First-principles data

With PBE, we obtain for orthorhombic cobalt monophosphide a heat of formation of -0.60 eV per atom. In experiments on it, the formation enthalpy is -146 kJ/mol (298 K).
With optB86b-vdW, we obtain for SrO2 [I4/mmm] a heat of formation of -2.12 eV per atom. Measurements on SrO2 (I4/mmm) find a formation enthalpy of -153.6 kcal/mol, or -2.22 eV/atom (298 K).
With PBE, we obtain for cubic double perovskite barium zinc tungstate a heat of formation of -2.44 eV per atom.
With r2SCAN+D3, we obtain for BaCuSeF [P4/nmm] a heat of formation of -2.26 eV per atom.
Calculations on B2 YCu with revPBE+D3 yield a heat of formation of -0.16 eV per atom. Measurements on it find a formation enthalpy of -39 kJ/mol.
With rev-vdW-DF2, we obtain for NaYbS$_2$ [R-3m] a heat of formation of -1.67 eV per atom.
Calculations on strontium magnesium fluoride [P2$_1$] with PBEsol yield a heat of formation of -3.72 eV per atom.
Calculations on 7M-calcium pyrotantalate with HSE06, corrected for spin-orbit coupling yield a heat of formation of -3.14 eV per atom.
Calculations on CdI2-type cobalt bromide with PBE0 yield a heat of formation of -0.99 eV per atom. Experimentally, it has a formation enthalpy of -232.2 kJ/mol.
Calculations on GdFeO3-type YTiO$_3$ with B3LYP yield a heat of formation of -3.60 eV per atom.
Calculations on spinel CdSc$_2$S$_4$ with PBEsol yield a heat of formation of -1.60 eV per atom.
With optB88-vdW, we obtain for demicheleite-(Br) (bismuth sulfobromide) a heat of formation of -0.60 eV per atom. In experiments on BiSBr (Pnma), the formation enthalpy is -168 kJ/mol (give or take 0.02, at 298 K, from decomposition pressures).
With PBEsol, we obtain for LaOs$_4$Sb$_{12}$ [Im-3] a heat of formation of -0.20 eV per atom.
Calculations on cubic Laves phase LuAl$_2$ [Fd-3m] with r2SCAN0 yield a heat of formation of -0.56 eV per atom.
Calculations on mercurous fluoride [I4/mmm] with r2SCAN+rVV10, corrected for spin-orbit coupling yield a heat of formation of -1.36 eV per atom. Measurements on it find a formation enthalpy of -1.26 eV/atom (298 K).
With rVV10, we obtain for bismuthinite (bismuth(III) sulfide) a heat of formation of -0.42 eV per atom. Measurements on Bi2S3 (Pnma) find a formation enthalpy of -143.1 kJ/mol (298 K, tabulated standard enthalpy of formation).
Calculations on Cr3B4 [Immm] with PBE0 yield a heat of formation of -0.21 eV per atom. In the lab, it shows a formation enthalpy of -281.2 kJ/mol (orthorhombic, 298 K).
Calculations on antifluorite sodium sulphide with MS2 yield a heat of formation of -1.19 eV per atom. In experiments on it, the formation enthalpy is -389.1 kJ/mol (298 K).
With PBE0, we obtain for beta-magnesium molybdate a heat of formation of -2.33 eV per atom. Experiment gives MgMoO4 (C2/m) a formation enthalpy of -329.9 kcal/mol (298 K).
Calculations on Pd$_2$HfGa [Fm-3m] with PBE+D3 yield a heat of formation of -0.74 eV per atom.
With vdW-DF-cx, we obtain for zinc blende silicon carbide a heat of formation of -0.28 eV per atom. As measured, SiC (F-43m) has a formation enthalpy of -65.3 kJ/mol (β, cubic, 298 K).
With PBE, we obtain for NbPt3 [P21/m] a heat of formation of -0.67 eV per atom.
Calculations on Pd$_2$Ga [Pnma] with r2SCAN yield a heat of formation of -0.64 eV per atom. When Pd2Ga (Pnma) is measured, the formation enthalpy is -193 kJ/mol (give or take 0.021, by high-temperature direct synthesis calorimetry).
With BEEF-vdW, we obtain for o-lithium borohydride a heat of formation of -0.33 eV per atom. Experiment gives it a formation enthalpy of -190.8 kJ/mol (298 K).